GeSiO<sub>4</sub> [P-42<sub>1</sub>m], -1.2% biaxial strain in the (100) plane by rigid-ion Morse (force field) => V/N 8.8 Å^3/atom
Sc2SSeTe, sheet by DFT (PBEsol) => E<sub>vac</sub> − E<sub>CBM</sub> 4.64 eV
NbAsBr [P3m1] by PBE+D3(BJ) => cell parameter a 3.428 Å, c-axis lattice parameter 6.211 Å, density 6.508 g/cm³, ⟨d<sub>NN</sub>⟩ 2.616 Å
SrSc2NbO6 [R32], at 6 GPa by PET-OMat-S (machine-learned potential) => V/N 12.5 Å^3/atom
TiSnS<sub>4</sub>, 2D slab, -3% biaxial strain in its plane by revPBE => mean density of states in a window of roughly ±0.2 eV centred on E<sub>F</sub> 0.134 states/eV per atom
LaLuAl2O6 [I-42m], +1% biaxial strain in the (001) plane by DFT (r2SCAN) => cell parameter a 5.309 Å, c-axis lattice parameter 7.473 Å, density 7.313 g/cm³, ⟨d<sub>NN</sub>⟩ 1.993 Å, minimum distance from La to its nearest neighbors 2.477 Å, distance from lanthanum to the furthest atom in its first coordination sphere 2.870 Å
wurtzite CdS, +0.8% biaxial strain in the (0001) plane by DFT (LDA) => calculated bandgap 1.03 eV; vs measured: unstrained CdS (P63mc): band gap = 2.4 eV (bulk)
Re<sub>3</sub>P [I-42m] by DFT (PBEsol) => V/N 13.8 Å^3/atom
Pb<sub>2</sub>ZrTiO<sub>6</sub> [I4mm], -2% biaxial strain in the (001) plane by DFT (PBEsol) => V/N 13.3 Å^3/atom
HfSnO<sub>4</sub> [Cmmm], +1.6% biaxial strain in the (010) plane by DFT (PBEsol) => elastic strain energy 10.10 meV per atom, average in-plane stress (tensile positive) 8.286 GPa
HfTa<sub>3</sub>C<sub>4</sub> [Pm-3m], +1% biaxial strain in the (111) plane by DFT (PBE) => lowest zone-center optical phonon frequency (negative if imaginary) 140.3 1/cm
MoCoNiSi<sub>6</sub> [I4mm] by PET-OMAD-S (machine-learned potential) => V/N 13.6 Å^3/atom
HfZr<sub>3</sub>O<sub>8</sub> [C2/m] by DFT (PBE) => electron band mass 0.86 m_0
Sn<sub>4</sub>GeSi<sub>3</sub> [Pmm2], +1.2% biaxial strain in the (010) plane by rSCAN => elastic strain energy 3.231 meV per atom, average in-plane stress (tensile positive) 1.542 GPa
Re<sub>2</sub>AgGa [P4/mmm], at 4 GPa by DFT (r2SCAN) => cell parameter a 2.969 Å, c-axis lattice parameter 6.660 Å, density 15.55 g/cm³, ⟨d<sub>NN</sub>⟩ 2.623 Å, minimum distance from Ga to its nearest neighbors 2.561 Å, distance from gallium to the furthest atom in its first coordination sphere 2.561 Å
Pb<sub>3</sub>Si<sub>5</sub> [Pmm2], +1% uniaxial strain along [100] by DFT (r2SCAN) => mean density of states in a window of roughly ±0.2 eV centred on E<sub>F</sub> 0.195 states/eV per atom, elastic strain energy 0.564 meV per atom, uniaxial stress (+ tensile, − compressive) 0.776 GPa
CdZnSeTe [Pm], +1% biaxial strain in the (001) plane by Stillinger-Weber (force field) => V/N 28.3 Å^3/atom
LiGaAsCl [I2<sub>1</sub>2<sub>1</sub>2<sub>1</sub>], +2% biaxial strain in the (010) plane, other dimensions held by PET-MAD-S 1.6+D3(BJ) (machine-learned potential) (remark: without LO-TO splitting) => highest optical phonon frequency at Γ 327 1/cm
AgInBi2 [Immm], -1% biaxial strain in the (001) plane by DFT (PBE) => distance from bismuth to the furthest atom in its first coordination sphere 3.505 Å, lattice strain Δd/d<sub>0</sub> of the (001) planes 1.375 %
LiAuCl<sub>2</sub> [R-3m] by r²SCAN+D3(BJ) => hole effective mass m<sub>h</sub>* harmonically averaged over directions 0.891 m_0
W<sub>5</sub>Co<sub>3</sub>Pt<sub>2</sub> [P4/mmm], +4.5% shear strain between [001] and [100] by revPBE => mean density of states in a window of roughly ±0.2 eV centred on E<sub>F</sub> 0.670 states/eV per atom
rock-salt ScBi [Fm-3m] by DFT (r2SCAN) => mean density of states in a window of roughly ±0.2 eV centred on E<sub>F</sub> 0.153 states/eV per atom, mean carrier speed at the Fermi energy 6.155 10⁵ m/s
Fe<sub>5</sub>Pt<sub>3</sub> [Im-3m], on the lattice of Fe5Co3 by DFT (PBEsol) => magnetic moment 1.80 Bohr magnetons per atom
TiSi<sub>3</sub>O<sub>8</sub> [C2/m] by DFT (r2SCAN) (remark: doubtful) => electron band mass 2.54 m_0
LiRh [P-6m2], -3% biaxial strain in the (0001) plane, other dimensions held by DFT (PBEsol) => lowest zone-center optical phonon frequency (negative if imaginary) 183.1 1/cm
Pb<sub>4</sub>S<sub>3</sub>Se, 2D slab by r²SCAN+rVV10 (remark: doubtful) => ionization potential (IP) 4.34 eV
GeCSi<sub>6</sub> [Cm] by DFT (r2SCAN) => cell parameter a 12.84 Å, b lattice parameter 3.662 Å, c-axis lattice parameter 6.180 Å, density 2.906 g/cm³, ⟨d<sub>NN</sub>⟩ 2.147 Å, conventional-cell β 95.68 degrees
CaHfO<sub>2</sub>S [P4/mmm], at 6 GPa by DFT (PBE) => volumetric strain -4.640 %
α-MoSi<sub>2</sub> [I4/mmm] by PET-OMAD-S (machine-learned potential) => lowest zone-center optical phonon frequency (negative if imaginary) 274.1 1/cm
Cd<sub>2</sub>SeS [P-4m2] by CHGNet 0.3.0+D3(BJ) (machine-learned potential) => V/N 26.9 Å^3/atom
ScGeSbTe<sub>4</sub> [Cmme], +0.8% biaxial strain in the (001) plane by DFT (LDA) => calculated bandgap 0.00 eV
NbP [I4<sub>1</sub>md], -3% biaxial strain in the (110) plane, other dimensions held by PBE0 => calculated bandgap 0.00 eV; vs measured: unstrained NbP (non-centrosymmetric tetragonal, I41md): band gap = 0 eV (metallic, no gap)